YCuAs2 (P4/nmm): theory against experiment

### Lattice constant a
| source | value | notes |
|---|---|---|
| r²SCAN | 3.887 Å | calculated |
| GGA-PBEsol | 3.867 Å | calculated |
| GGA-PBE | 3.916 Å | calculated |
| expt. | 3.888 Å | 293 K, diffraction |

### Lattice constant c
| source | value | notes |
|---|---|---|
| GGA-PBE | 9.885 Å | calculated |
| GGA-PBEsol | 9.697 Å | calculated |
| r²SCAN | 9.921 Å | calculated |
| expt. | 9.881 Å | 293 K, diffraction |

### Volume
| source | value | notes |
|---|---|---|
| revTPSS | 18.26 Å³/atom | calculated |
| PET-OMat-S (machine-learned potential) | 18.89 Å³/atom | calculated |
| PET-OMAD-S (machine-learned potential) | 18.1 Å³/atom | calculated |
| MACE-MPA-0 (machine-learned potential) | 19.03 Å³/atom | calculated |
| GGA-PBEsol | 18.12 Å³/atom | calculated |
| GGA-PBE | 18.92 Å³/atom | calculated |
| optB86b-vdW | 18.53 Å³/atom | calculated |
| r2SCAN+rVV10 | 18.49 Å³/atom | calculated |
| r²SCAN | 18.72 Å³/atom | calculated |
| SevenNet-0 (machine-learned potential) | 18.98 Å³/atom | calculated |
| LDA | 17.61 Å³/atom | calculated |
| expt. | 18.67 Å³/atom | 293 K, diffraction |